Computed values

Q: What does PBEsol give for Ti2Nb3CrN6 (space group P3m1) (+2% uniaxial strain along [11-20])?
A: The net spin moment is 0.18 μB/atom.

Task: estimate the PBEsol result for La3FeAl2O9 (space group P4/mmm) (+2.4% biaxial strain in the (001) plane, other dimensions held).
Answer: net spin moment 0.16 μB/atom

Q: What does r2SCAN give for ordered PtReS3.5Se0.5 (space group P3m1)?
A: The net spin moment is 0.07 μB/atom.

Q: What does LDA give for Hf2TiCrN4 (space group P2/m) (biaxially strained by +3% in the (100) plane)?
A: The net spin moment is 0.14 μB/atom.

Q: What does PBE give for VTaO4 (space group Cmmm) (in the unit cell of CrTaO4)?
A: The net spin moment is 0.33 μB/atom.

Q: What does LAK give for bismuth iron oxide (space group R3c) (remark: not the ground state)?
A: The net spin moment is 1.00 μB/atom.
In the lab, BiFeO3 (perovskite) shows a saturation moment per atom of 0.01 μB (in a saturating field, 5 K, weak ferromagnetism of canted antiferromagnet, epitaxial film, SQUID magnetometry).

Task: estimate the PBEsol result for MnNiO2 (space group C2/m) (in the unit cell of FeNiO2).
Answer: net spin moment 0.00 μB/atom

Task: estimate the PBE+U result for Cs2RbNi3F9 (space group P63/mmc).
Answer: net spin moment 0.00 μB/atom

Task: estimate the WC result for VTeF2 (space group P4/mmm) (on the lattice of TaTeF2).
Answer: net spin moment 0.30 μB/atom

Q: What does PBE give for Fe2Pt2Co3 (space group I4/mmm) (biaxially strained by +3% in the (100) plane)?
A: The net spin moment is 1.64 μB/atom.

Task: estimate the PBEsol result for TbAs (space group Fm-3m).
Answer: net spin moment 2.99 μB/atom

Q: What does PBEsol give for MnFCl (space group F-43m) (remark: not the ground state)?
A: The net spin moment is 1.67 μB/atom.

Task: estimate the PBE result for Li2MnV3O8 (space group R3m) (at 2 GPa).
Answer: net spin moment 0.57 μB/atom

Q: What does r2SCAN give for FeNiB2 (space group Amm2)?
A: The net spin moment is 0.35 μB/atom.

Q: What does LDA give for KNaFe4As4 (space group Cmmm) (spins alternating (001) planes)?
A: The net spin moment is 0.18 μB/atom.

Q: What does PBEsol give for KTiPBr (space group R3m)?
A: The net spin moment is 0.25 μB/atom.

Task: estimate the PBE result for a 2D sheet of VPBr.
Answer: net spin moment 0.13 μB/atom

Q: What does r2SCAN give for hexagonal ferrous telluride (space group P63/mmc)?
A: The net spin moment is 1.23 μB/atom.

Q: What does r2SCAN give for MnPtIn (space group P63/mmc)?
A: The net spin moment is 1.41 μB/atom.

Q: What does PBEsol give for Ba2CoSe2O6Cl2 (space group Pnnm)?
A: The net spin moment is 0.23 μB/atom.

Task: estimate the PBE result for B20 manganese monogermanide (biaxially strained by -1.5% in the (001) plane).
Answer: net spin moment 0.99 μB/atom
When unstrained MnGe (cubic B20 (FeSi type), P213) is measured, the saturation moment per atom is 1 μB (ceramic, high-field magnetisation).

Q: What does HSEsol give for Ni3TeO6 (space group R3)?
A: The net spin moment is 0.20 μB/atom.

Q: What does WC give for MnSnSe3 (space group R3)?
A: The net spin moment is 0.70 μB/atom.

Task: estimate the PBEsol result for Co3Ni5B4 (space group Amm2) (at 8 GPa).
Answer: net spin moment 0.12 μB/atom